- yttrium zirconium antimonide (Y3Zr2Sb3) (P6_3/mcm): r2SCAN meta-GGA computed E_g 0.00 eV
- ReNi (P4/mmm): r2SCAN meta-GGA (remark: the magnetic order is undecided) magnetization M 0.14 μB/atom
- Y5S4Br (I4/m): r2SCAN meta-GGA formation energy from the elements -2.00 eV per atom
- silver tantalum selenide (Ag3TaSe4) (P-43m), (100)-oriented surface: r²SCAN+rVV10 IP 4.58 eV
- rubidium lithium niobium sulfide (Rb2LiNbS4) (Fddd): r²SCAN+rVV10 with independent particles and HSE06's gap Abbe coefficient 12.4, polarization-dependent absorption edge shift 0.42 eV, electronic contribution to the relative permittivity at the independent-particle level 4.23, theoretical maximum solar cell efficiency for a film 500 nm thick 1.5 %, absorption coefficient at 589 nm 0.00 per μm
- CrB-type YSi (Cmcm): r²SCAN+rVV10 shear modulus of elasticity 71 GPa, Young's modulus of elasticity 171 GPa
- intermetallic CaCu2Sn2 (C2/m): r²SCAN+rVV10 shear modulus of elasticity 33 GPa, Young's modulus of elasticity 85 GPa
- defect chalcopyrite ZnGa2S4 (I-4): derived from AMSET without the carriers' screening of phonons (r²SCAN's bands fitted to HSE06's, with spin-orbit coupling), and from the phonons' Boltzmann equation (r²SCAN+rVV10) ZT_max (p-type, T = 600 K, κ_ph scaled from 300 K) 0.121
- yttrium copper antimonide (YCuSb2) (P4/nmm): r²SCAN+rVV10 width of the photon-energy range with indefinite permittivity 0.00 eV, CIE 1976 a,b chroma 2, L* 75.2, CIELAB red–green component 2, colour coordinate b* 0.0, smallest principal value of ħω_p 2.27 eV
- Y5Ir4Ge10 (P4/mbm): r2SCAN meta-GGA lowest mode Grüneisen parameter among Γ-point phonons above 50 cm⁻¹ 0.08, −∂ln ω/∂ln V of the highest-frequency phonon at Γ 2.34, slope of wavenumber versus pressure for the highest mode at the Brillouin zone centre 4.93 cm⁻¹ per GPa, highest Γ-point phonon frequency without LO–TO splitting 266 cm⁻¹, pressure derivative of the highest Raman-active phonon frequency 4.93 cm⁻¹ per GPa, hydrostatic bulk modulus 126 GPa
- rutile GeO2 (P4_2/mnm): r²SCAN+U atomic volume 9.3 Å³ per atom; vs observed: volume 9.26 Å³/atom (diffraction)
- strontium nickel arsenide (SrNi2As2) (I4/mmm): DFT (PBEsol) mass per unit volume 6.88 g cm⁻³, energy relative to competing phases -17 meV atom⁻¹, DOS at E_F 0.51 per eV per atom
- barium hafnium oxide (Ba3Hf2O7) (I4/mmm), (001)-oriented surface: r2SCAN meta-GGA IP 3.94 eV
- Li4La3Sb4 (Immm), (121) surface: r²SCAN+rVV10 surface energy 0.76 J m⁻²
- GaSnBi (I4mm), (110) surface: r²SCAN+rVV10 vacuum work function 4.04 eV
- Si2(CN2)N2 (Aea2): the Bethe-Salpeter equation (on r²SCAN's bands, from G0W0's gap) computed first bright exciton energy (based on the G0W0 gap) 6.53 eV
- intermetallic Ca2Cu3 (Cmce): r2SCAN meta-GGA magnetization M 0.00 μB/atom
- potassium indium aluminum telluride (KInAl2Te4) (I422): HSE06 hybrid DFT formation energy from the elements -0.70 eV per atom
- ordered SrSe0.75S0.25 (Pm-3m), temperature: 300, grain: 20: r²SCAN+rVV10 lattice thermal conductivity along the c axis at 300 K (BTE, r2SCAN) 9.89 W/(m·K)
- MgCu2-type YFe2: r2SCAN meta-GGA mass per unit volume 6.69 g cm⁻³, E_coh per atom 4.44 eV per atom, DOS at E_F 1.128 per eV per atom
- intermetallic Ba4Ag3In (Pmm2): r2SCAN meta-GGA mass per unit volume 5.45 g cm⁻³, energy relative to competing phases 28 meV atom⁻¹, E_coh per atom 2.71 eV per atom, DOS at E_F 0.62 per eV per atom
- CeGeSi (I4_1md): r2SCAN meta-GGA (remark: the magnetic order is undecided) maximum magnetic moment on an individual atom 0.92 Bohr magnetons, μ_0M_s 0.00 T, abs(P(E_F)) 0.00 %
- calcium scandium oxide (CaSc2O4) (Pnma): r2SCAN meta-GGA highest AO figure of merit for longitudinal acoustic waves 0.16 10⁻¹⁵ s³/kg, Brillouin figure (n⁷p²/ρv)_max 20.8 10⁻⁹ m² s/kg, pressure dependence of the mean index of refraction d⟨n⟩/dP 1.07 10⁻³ per GPa, highest photoelastic stress coefficient 1.48 per TPa
- BaCuSeF (P4/nmm): HSE06 hybrid DFT magnetization M 0.00 μB/atom